First-principles data

Crystal; Symmetry; Case; Method; Remark; Result; experimental value
ScInB2N4; P3m1, no. 156; (1,1) superlattice; PBE; -; calculated band gap 1.34 eV; -
MoSTe; -; sheet, two layers, parallel, Te over a hollow; LDA (VWN); doubtful: the gap is so narrow that the bands may be crossed or inverted; calculated smallest direct gap 0.520 eV; -
Zr2Ta2Si3Ge; Pm; -; PET-MAD-S 1.6 (machine-learned potential); -; energy of formation -0.40 eV per atom; -
FeNi2; P-6m2, no. 187; -; r²SCAN; -; net moment 1.37 μB per atom; FeNi2 (alloy, Fm-3m): saturation moment per atom 1.444 μB (2 K, SQUID)
Mg3Sn3S4Se2; P2/c, no. 13; (2,2) superlattice; PBE; -; energy of formation -0.83 eV per atom; -
Zn4TeSeS2; Pm; 2 + 2 superlattice; PBEsol; -; hole mass (harmonic mean over directions) 0.317 m_e; -
Ti2TaNbSi2Ge2; Pmm2, no. 25; (2,2) superlattice; PET-OMat-S (machine-learned potential); -; energy of formation -0.34 eV per atom; -
ZrTiSiGe; Pm; -; PBE; -; energy of formation -0.76 eV per atom; -